## Mo1 Nb1 S2 Se2 (space group P6̄m2, No. 187), neutral S-on-Mo antisite, 24-atom host supercell, chemical potentials taken from the elemental phases
DFT (LDA) results
remark: doubtful: it includes the strain energy of another functional's geometry
ΔEf: 4.02 eV

## Ag1 Au4 Cu2 (space group Pbam, No. 55), Pd-on-Au substitution (12-fold site), site fraction 1/16
DFT-r2SCAN results
density of states N(E) averaged over approximately EF ± 0.4 eV: 0.298 states/eV per atom

## YBiO3 (space group C2/c), As substituting for Bi, 1 in 8
DFT (LDA) results
remark: doubtful: it includes the strain energy of another functional's geometry
ΔE_sub: 0.19 eV

## H6 Li1 Rb2 Rh1(112̄0) (space group P3̄m1, No. 164), 8.9-Å-thick slab
DFT-PBEsol results
γ_surf: 0.34 J m-2

## C2 In2 Ta1 Ti3 (space group P3m1, No. 156), Nb-on-Ta substitution, site fraction 1/4
DFT-PBEsol results
ΔE_sub: -0.04 eV

## Br4 Cr1 Li1 (space group P2/m, No. 10), 2D sheet, 2-layer
HISS results
net spin moment: 0.50 Bohr magnetons per atom

## Be1 Se3 Zn2 (space group P3m1, No. 156)
DFT-r2SCAN results
G_VRH: 34.95 GPa
modulus of elasticity (Hill average): 89.71 GPa
Poisson's ratio (Voigt–Reuss–Hill average): 0.283
longitudinal wave speed cL in a polycrystal: 4.814 km s⁻¹
transverse wave speed cT in a polycrystalline solid: 2.647 km s⁻¹
Debye temperature from elastic constants: 318.9 K

## Hg2 Mg1 Se3(100) (space group Imm2, No. 44), 4.3-Å-thick slab
DFT-HSE06 results
γ_surf: 0.20 J m-2

## Co3 Ge2 Ru3 Si1 (space group P6̄2m, No. 189)
r2SCAN+rVV10 results
density of states N(E) averaged over approximately EF ± 0.4 eV: 0.686 states/eV per atom
spin polarisation in the vicinity of the Fermi level: -49.46 %
maximum local spin moment: 1.843 μB

## Mo4GaGeC2 (space group P-6m2), Sb substituting for Ge, 1 in 4
DFT-PBEsol results
ΔE_sub: 0.87 eV

## Au1 Mg1 Zn2 (space group I4/mmm, No. 139), Cd-on-Zn substitution, site fraction 1/16
PET-OMAD-S (machine-learned potential) results
ΔE_sub: 0.19 eV

## RhBiS2 (space group R-3m), Mn substituting for Rh, 14.3% Mn
HISS results
density of states N(E) averaged over approximately EF ± 0.4 eV: 0.162 states/eV per atom
spin polarisation in the vicinity of the Fermi level: 16.16 %
total magnetic moment per cell: 4.672 μB
maximum local spin moment: 4.483 μB

## Co1 Ru1 Si2 Ti2(100) (space group Pmn2₁, No. 31), 5.7-Å-thick slab
DFT-HSE06 results
remark: doubtful: it includes the strain energy of another functional's geometry
γ_surf: 2.56 J m-2

## Ir4 La2 Si3 V1 (space group P4̄m2, No. 115), neutral vacancy on the Ir sublattice (site 2 of 3), 30-site supercell
r2SCAN+D3(BJ) results
density of states N(E) averaged over approximately EF ± 0.4 eV: 0.611 states/eV per atom
spin polarisation in the vicinity of the Fermi level: -6.96 %
total magnetic moment per cell: 3.26 μB
maximum local spin moment: 1.020 μB

## Mg1 S2 Sc1 (space group R3̄m, No. 166)
DFT-PBEsol results
density of states N(E) averaged over approximately EF ± 0.2 eV: 0.416 states/eV per atom
mean magnitude of the group velocity on the Fermi surface: 4.682 10⁵ m/s

## Bi1 Si1 Te3 (space group R3̄, No. 148)
DFT (LDA) results
calculated minimum direct band gap: 0.700 eV
measured: band gap = 0.25 eV (infrared absorption edge)

## Mg4PdPtCu6 (space group R-3m)
DFT-r2SCAN results
atomic volume: 14.7 A^3/atom

## Rb2AuCuTe2, (100) film, about 8 Å thick (on the ordered crystal's own axes), with Cs for the outermost Rb
HISS results
fraction of incident light absorbed by the unsupported film at 193 nm: 13.85 %

## PtNb2S6, neutral S vacancy (site 1 of 3) in a sheet, 27-atom cell
DFT-r2SCAN results
vertical distance between the top and bottom atoms: 3.664 angstrom
average outward movement of the atoms coordinating the defect site: 0.058 angstrom
maximum host-atom displacement: 0.114 angstrom

## Sb3 Ti5, slab model of the (101) surface, film thickness ~7 Å
mBEEF results
density of states N(E) averaged over approximately EF ± 0.2 eV: 0.950 states/eV per atom

## C1 Ta1 (space group P6₃/mmc, No. 194), neutral vacancy on the C sublattice, 36-site supercell
DFT-PBEsol results
density of states N(E) averaged over approximately EF ± 0.4 eV: 0.478 states/eV per atom

## Bi1 Ga1 Sb2 Te6 (space group P1, No. 1), 2D sheet, number of layers: 1
v2-sregTM results
remark: doubtful
ionisation energy: 5.31 eV

## ordered Ba₀.₅Sr₀.₅Al₂S₂Se₂ (space group C222, No. 21)
DFT-PBEsol results
longitudinal wave speed cL in a polycrystal: 4.183 km s⁻¹
transverse wave speed cT in a polycrystalline solid: 2.388 km s⁻¹
Debye temperature from elastic constants: 268.1 K

## TiCu3Ag5 (space group Imm2)
DFT-PBEsol results
E_f: 0.13 eV atom⁻¹